Crystal	Space group	System	Functional	Remark	Result	lab value
Zn₂SeTe	P3m1	-	Stillinger-Weber (force field)	-	shear modulus (VRH average) 32.72 GPa; Young's modulus (Voigt–Reuss–Hill average) 86.14 GPa; stiffness matrix element C11 132.3 GPa; stiffness matrix element C12 63.28 GPa; stiffness matrix element C13 49.15 GPa; stiffness matrix element C33 118.8 GPa	-
Li4Au2GaAs	R3m	neutral Au-on-Li antisite (next to 3 As, 4 Au, 3 Ga and 4 Li), 32-atom cell	DFT (PBEsol)	-	density of states within about 0.4 eV of the Fermi energy 0.237 states/eV per atom	-
GaAlP2	P3m1	neutral Ga vacancy (site 2 of 3), 36-atom cell, from the pure elements	PET-OMAD-S (machine-learned potential)	-	energy of formation 4.48 eV	-
tungsten digermanide (WGe₂)	I4/mmm	neutral interstitial boron atom (Bᵢ), 27-atom cell, W-rich	PET-OMat-S (machine-learned potential)	-	energy of formation 3.01 eV	-
Sn₄Pt	Ccce	-	r2SCAN meta-GGA	-	density of states within about 0.2 eV of the Fermi energy 0.310 states/eV per atom	-
lanthanum lutetium oxide (LaLuO₃)	Pnma	-	MACE-MPA-0 (machine-learned potential)	-	V/N 14.6 Å^3/atom	-
AlGaO₃	R3	germanium replacing gallium (Ge_Ga) (6-fold site), 1 in 8	DFT (PBE)	-	calculated largest energy gap near the Fermi level 2.739 eV; calculated energy gap between occupied and unoccupied states 0.000 eV	AlGaO3 (alloy, R-3c): band gap 6.45 eV (film, XPS energy-loss onset)
stishovite (silica)	P4₂/mnm	(100) face, 14.8 Å film	BKS (force field)	-	γ_surf 3.05 J/m2	SiO2 (amorphous, fused silica): mean surface energy 0.3 J/m² (approximate, solid-vapour)
NaCsH₂O₂	Pm	-	DFT (PBEsol)	-	cell length a 4.601 angstrom; unit cell dimension b 4.115 angstrom; lattice parameter c 5.995 angstrom; density 2.925 g/cc; avg. NN distance rNN 1.503 angstrom; average distance from Na to its 3 nearest neighbors 2.233 angstrom	-
HfSn4S10	C2/m	sheet, 1 layer	optB88-vdW	doubtful: the k-mesh, or the interpolation on it, may be too coarse	electron effective mass 0.74 m0	-
ilmenite-type lithium niobate	R3̄	(0001) face, 18.9 Å film	DFT (PBE)	-	valence band maximum below the vacuum level 6.92 eV	-
HZO (HfZrO₄)	P4̄2₁m	neutral hafnium vacancy (V_Hf), 24-atom cell, from the pure elements	r2SCAN meta-GGA	doubtful: it includes the strain energy of another functional's geometry	energy of formation 18.19 eV	-